Computed values

Task: estimate the DFT-PBEsol result for orthorhombic ordered Zr0.75Hf0.25O2 (Pmm2) (remark: doubtful).
Answer: hole conductivity effective mass (directional harmonic mean) 1.716 mₑ

Task: estimate the rev-vdW-DF2 result for orthorhombic In2AlPAs2 (Imm2) (+3% shear, axes [010] and [001]) (remark: doubtful: the gap is so narrow that the bands may be inverted).
Answer: electron band mass 0.03 mₑ

Task: estimate the LAK result for an isolated sheet of ZrSnS2Se2 (+2% uniaxial strain along the shortest lattice vector, other dimensions fixed).
Answer: computed minimum vertical band gap 0.977 eV

Q: What does DFT-PBE give for orthorhombic intermetallic RuCo5 (Amm2) (+3% biaxial strain parallel to (100), zero out-of-plane strain)?
A: The magnetization M is 1.25 μB per atom.

Q: What does DFT-PBEsol give for Si-II?
A: The volumetric mass density is 3.102 g/cm^3, the average nearest-neighbor distance ⟨d_NN⟩ is 2.480 Å, the a-axis length is 4.784 Å, the unit-cell edge length c is 2.628 Å and the d_min(Si–any atom) is 2.480 Å.
When Si (diamond cubic, Fd-3m) is measured, the density is 2329 kg/m³ (298 K).

Q: What does PBE0@PBE give for low quartz (SiO2)?
A: The computed minimum vertical band gap is 8.603 eV.
Experiment gives SiO2 (P42/mnm) an optical gap of 8.75 eV (single crystal, 290 K, optical absorption threshold).

Task: estimate the DFT-PBEsol result for Nb3Te4 (P63/m).
Answer: C33 139.3 GPa, C44 61.73 GPa, VRH Poisson's ratio 0.238, speed of sound (longitudinal, polycrystalline) 4.145 km s⁻¹, polycrystalline shear wave velocity 2.430 km s⁻¹ and elastic-constant Debye temperature T_D 273.4 K

Q: What does DFT (LDA) give for Zn5Se2Te3 (I-4m2)?
A: The enthalpy of formation is -0.34 eV per atom.